Q: What does PBE+U give for NaNiSbO4 (Imma)?
A: The cell volume per atom is 12.8 Å^3/atom.

Task: estimate the SevenNet-l3i5 (machine-learned potential) result for tetragonal CuPt (P4/mmm).
Answer: cell volume per atom 13.8 Å^3/atom

Task: estimate the r2SCAN result for cubic niobium nitride (Fm-3m).
Answer: cell volume per atom 10.7 Å^3/atom
As measured, it has a volume of 10.47 Å³/atom (diffraction).

Task: estimate the PBE result for hexagonal ordered Si0.5Sn0.5 (P63mc).
Answer: cell volume per atom 27.9 Å^3/atom

Q: What does PET-OMAD-S (machine-learned potential) give for NaBS2 (R3m)?
A: The cell volume per atom is 17.5 Å^3/atom.
Measurements on NaBS2 (R-3c) find a volume of 20.65 Å³/atom (diffraction).

Q: What does LDA give for trigonal MgBe2P2 (P-3m1) (uniaxially strained by -0.8% along [11-20])?
A: The cell volume per atom is 13.7 Å^3/atom.

Task: estimate the PBEsol result for alpha-cesium tin iodide (Pm-3m) (uniaxially strained by -0.8% along [001]).
Answer: cell volume per atom 46.4 Å^3/atom
Measurements on unstrained CsSnI3 (Pnma) find a volume of 43.59 Å³/atom (300 K, diffraction).

Task: estimate the PET-OMat-S (machine-learned potential) result for orthorhombic MnNiF4 (Cmmm).
Answer: cell volume per atom 12.6 Å^3/atom

Task: estimate the SevenNet-0 (machine-learned potential) result for trigonal Si3Ge2Sn (P3m1).
Answer: cell volume per atom 23.5 Å^3/atom

Q: What does MACE-MPA-0+D3(BJ) (machine-learned potential) give for MgZnNBr (R3m) (at 1.5 GPa)?
A: The cell volume per atom is 14.2 Å^3/atom.

Q: What does CHGNet 0.3.0 (machine-learned potential) give for orthorhombic InGaAlN3 (Cmc21)?
A: The cell volume per atom is 12.6 Å^3/atom.

Q: What does PBE give for orthorhombic RuCuAl12 (Amm2) (external pressure of 5 GPa)?
A: The cell volume per atom is 15.2 Å^3/atom.